Simulation summary

* BiCa, slab model of the (10$\bar{1}$0) surface, thickness: approx. 13 Å: rev-vdW-DF2 (remark: doubtful) density of states within about 0.2 eV of the Fermi level 0.305 states/eV per atom
* SrIr2P2 (space group P32), Fe substituting for Ir (site 1 of 2), 1 in 18: GGA-PBEsol (remark: doubtful) net spin moment of the cell 0.413 μB, largest spin moment on one atom 0.177 μB
* Mo$_2$S$_2$SeTe (space group C2/m), two-dimensional crystal, number of layers: 3: HSE06+D3 (remark: doubtful) electron affinity 3.61 eV
* Sr2Ca2FePtO8 (space group Amm2): GGA-PBEsol (remark: doubtful: the cell and its end members may not have kept one structure) energy of mixing from Sr4FePtO8 and Ca4FePtO8 in the Cmmm structure 9.571 meV/atom
* AuNaC$_2$ (space group P4/mmm): DSH theoretical band gap 2.41 eV
* Ni$_2$CaSr$_7$S$_{12}$ (space group R32): LDA (remark: doubtful: it includes the strain energy of another functional's geometry) energy of mixing from Ca4NiS6 and Sr4NiS6 in the R-3c structure -10.70 meV/atom
* TiScSi (space group P4/nmm): GGA-PBEsol formation energy -0.74 eV/atom
* In$_2$Ba$_3$O$_6$ (space group I4/mmm), lutetium incorporated on the barium sublattice (8-fold site), site fraction 1/9: HSE theoretical widest gap near the Fermi level 1.828 eV, theoretical gap between filled and empty levels 0.000 eV [experiment: undoped In2Ba3O6 (tetragonal, I4/mmm): band gap 2.8 eV (powder)]
* Y2ScGe2 (space group P4/mbm): GGA-PBEsol (remark: without LO-TO splitting) highest zone-center phonon 216 cm-1
* Al$_3$PdMg$_3$Ge$_2$ (space group P$\bar{6}$2m), (10$\bar{1}$0) face, thickness t = 5.8 Å: PET-OMat-S (machine-learned potential) surface energy 0.87 J/m2
* Ga$_3$Zn$_4$CuLa$_2$ (space group P$\bar{4}$m2), neutral gallium monovacancy (5-fold site), 30-atom supercell, referenced to the pure elements: PET-MAD-S 1.6 (machine-learned potential) formation energy 1.42 eV
* GeSi$_2$ (space group Pmna), (001) face, film thickness: 11.0 Å, termination: H: GGA-PBEsol ionization potential 4.64 eV